{"formula": "TaW2B6", "sg": "R-3m, No. 166", "case": "under uniaxial strain of -1% in the [11-20] direction", "xc": "mBEEF", "density of states within about 0.2 eV of the Fermi level [states/eV per atom]": 0.299, "energy relative to the unstrained cell [meV/atom]": 1.484, "uniaxial stress, positive in tension [GPa]": -5.460}
{"formula": "ordered MgS0.8Se0.2", "sg": "I4/mmm, No. 139", "xc": "DFT (r2SCAN)", "formation energy [eV/atom]": -1.63}
{"formula": "CoIr3Sb4Te4", "sg": "R3, No. 146", "xc": "DFT-PBEsol", "longitudinal speed of sound in a polycrystal [km/s]": 4.761, "transverse speed of sound in a polycrystal [km/s]": 2.788, "elastic Debye temperature [K]": 331.9}
{"formula": "Ni3Ge", "sg": "I4/mmm, No. 139", "xc": "hybrid DFT (HSE06)", "density of states within about 0.2 eV of the Fermi level [states/eV per atom]": 0.352, "mean Fermi velocity [10⁵ m/s]": 6.755}
{"formula": "KRb3Pd2H4", "sg": "Amm2", "case": "-1.6% uniaxial strain along [010]", "xc": "hybrid DFT (HSE06)", "calculated band gap [eV]": 1.56}
{"formula": "RuCoAl2", "sg": "Cmmm, No. 65", "xc": "PBEsol+DMFT", "largest lasting moment of a d shell in the paramagnet [μB]": 0.132, "largest instantaneous moment of a d shell [μB]": 1.352, "mass enhancement of the quasiparticles": 1.290}
{"formula": "ZnGdPtGe2", "sg": "I-4m2, No. 119", "xc": "hybrid DFT (HSE06)", "density of states within about 0.2 eV of the Fermi level [states/eV per atom]": 0.167, "spin polarisation near the Fermi level [%]": -7.37, "largest spin moment on one atom [μB]": 7.134}
{"formula": "CaMgPO4F", "sg": "C2/c", "case": "+3.38% shear strain between [100] and [010]", "xc": "DFT (r2SCAN)", "mean distance to the nearest neighbour [Å]": 1.713, "shortest distance from Mg to its first shell of neighbours [Å]": 1.880, "longest distance from Mg to its first shell of neighbours [Å]": 2.131}
{"formula": "TiAg2", "sg": "P4/nmm, No. 129", "xc": "optB88-vdW", "remark": "doubtful: it includes the strain energy of another functional's geometry", "formation energy [eV/atom]": -0.03}
{"formula": "Cu4Cd2SiGeS8", "sg": "Pm, No. 6", "xc": "hybrid DFT (HSE06)", "calculated band gap [eV]": 1.99}
{"formula": "NbW3TiC5", "sg": "P3m1, No. 156", "xc": "DFT-PBEsol", "remark": "without LO-TO splitting", "highest zone-center phonon [cm-1]": 731}
{"formula": "TiIrP", "sg": "P-62m, No. 189", "xc": "hybrid DFT (HSE06)", "calculated band gap [eV]": 0.00}
{"formula": "TiMo7", "sg": "P4/mmm, No. 123", "case": "(001) biaxial strain, ε = -1%", "xc": "N12", "density of states within about 0.2 eV of the Fermi level [states/eV per atom]": 0.515, "energy relative to the unstrained cell [meV/atom]": 5.339, "mean in-plane stress, positive in tension [GPa]": -5.330}
{"formula": "Ge3Si5", "sg": "R3m", "case": "+1.6% uniaxial strain along [0001]", "xc": "Tersoff (force field)", "lowest optical phonon at the zone centre (negative if imaginary) [cm⁻¹]": 80.23}
{"formula": "RbInPH", "sg": "P63mc, No. 186", "xc": "M05-2X", "calculated smallest direct gap [eV]": 4.150}
{"formula": "KLaTi2O6", "sg": "Imm2, No. 44", "case": "at the lattice parameters of KLaSn2O6", "xc": "LC-ωPBE", "calculated smallest direct gap [eV]": 9.484}
{"formula": "chalcopyrite silver indium selenide", "sg": "I-42d, No. 122", "xc": "hybrid DFT (HSE06)", "lattice constant a [Å]": 6.169, "lattice constant c [Å]": 11.89, "density [g/cm³]": 5.587, "mean distance to the nearest neighbour [Å]": 2.622, "shortest distance from Se to its first shell of neighbours [Å]": 2.605, "longest distance from Se to its first shell of neighbours [Å]": 2.675, "measured": "a = 6.102, c = 11.69 Å (chalcopyrite, 298 K), density 5.82 g/cm³ (chalcopyrite, 298 K)"}
{"formula": "Rb2TeBr4", "sg": "I4/mmm, No. 139", "xc": "r²SCAN+SOC", "volume [Å³/atom]": 39.7}
{"formula": "AlGeS2", "sg": "R-3m, No. 166", "xc": "SCAN", "remark": "doubtful: it includes the strain energy of another functional's geometry", "formation energy [eV/atom]": -0.65}
{"formula": "CoSi2N2S2", "sg": "C2/m, No. 12", "case": "2 GPa", "xc": "r²SCAN+rVV10", "remark": "without LO-TO splitting", "highest zone-center phonon [cm-1]": 953}
{"formula": "MgNi2Ga", "sg": "P4/mmm, No. 123", "case": "at the lattice parameters of MgPt2Ga", "xc": "DFT-PBEsol", "magnetic moment [μB/atom]": 0.00}
{"formula": "Ag2Zn2TeO6", "sg": "C2/m, No. 12", "xc": "PBEsol+U", "calculated band gap [eV]": 0.64}
{"formula": "Ir5Cd", "sg": "P4/mmm, No. 123", "case": "at the lattice parameters of Pt5Cd", "xc": "hybrid DFT (HSE06)", "remark": "without LO-TO splitting", "highest zone-center phonon [cm-1]": 190}
{"formula": "MgTiRhTl", "sg": "F-43m, No. 216", "xc": "DFT-PBEsol", "electron effective mass [m_e]": 1.26}
{"formula": "AuNi3", "sg": "Pm-3m", "xc": "DFT (LDA)", "formation energy [eV/atom]": 0.09}
{"formula": "lanthanum sulfide", "sg": "C2/c, No. 15", "xc": "DFT-PBEsol", "volume [Å³/atom]": 30.3, "measured": "La2S3 (Pnma): volume 25.78 Å³/atom (diffraction)"}
{"formula": "Cs2SrMg2S4", "sg": "C2/m, No. 12", "case": "(001) biaxial strain, ε = -1.6%", "xc": "hybrid DFT (HSE06)", "calculated band gap [eV]": 3.78}
{"formula": "Hg3Zn3Se4Te2", "sg": "Cm, No. 8", "case": "1.5 GPa", "xc": "DFT-PBEsol", "lowest optical phonon at the zone centre (negative if imaginary) [cm⁻¹]": 16.20}
{"formula": "Nb2Pb", "sg": "I4/mmm, No. 139", "xc": "PET-OMat-S (machine-learned potential)", "lowest optical phonon at the zone centre (negative if imaginary) [cm⁻¹]": 132.2}
{"formula": "Ga3AlAs2Bi2", "sg": "Pmm2, No. 25", "xc": "DFT-PBEsol", "remark": "metallic, and in good metals electrons carry most of the heat; the lattice part leaves out scattering by electrons, so may be too high", "lowest optical phonon at the zone centre (negative if imaginary) [cm⁻¹]": 32.98, "mean lattice thermal conductivity at 300 K [W/(m K)]": 9.918, "mean lattice thermal conductivity at 300 K with a single isotope of each element [W/(m K)]": 9.982}
{"formula": "wolframite nickel tungstate", "xc": "HSEsol", "remark": "not the ground state", "calculated band gap [eV]": 3.35, "measured": "band gap 2.97 eV (wolframite)"}
{"formula": "strontium titanate", "sg": "R-3, No. 148", "xc": "DFT-PBEsol", "static dielectric constant": 17.3, "measured": "SrTiO3 (Pm-3m): static permittivity 310 (293 K)"}